When Sr$_5$V$_3$O$_{13}$ in P6$_3$/m is calculated with HSE, the theoretical band gap is 3.5 eV.
When Cu$_3$WO$_6$ in Pa$\bar{3}$ is calculated with HSE, the theoretical band gap is 3.5 eV.
We ran r²SCAN on W2Os in P42/mnm and found that its theoretical band gap is 0.0 eV. Measurements on W2Os (P42/mnm) find a band gap of 0 eV (D8_b (FeCr type), a metal, no gap).
When InGaN2 in P-4m2 is calculated with r²SCAN, the theoretical band gap is 0.5 eV. In experiments on In0.5Ga0.5N (alloy, wurtzite, P63mc), the band gap is 1.75 eV (film, 295 K, optical absorption).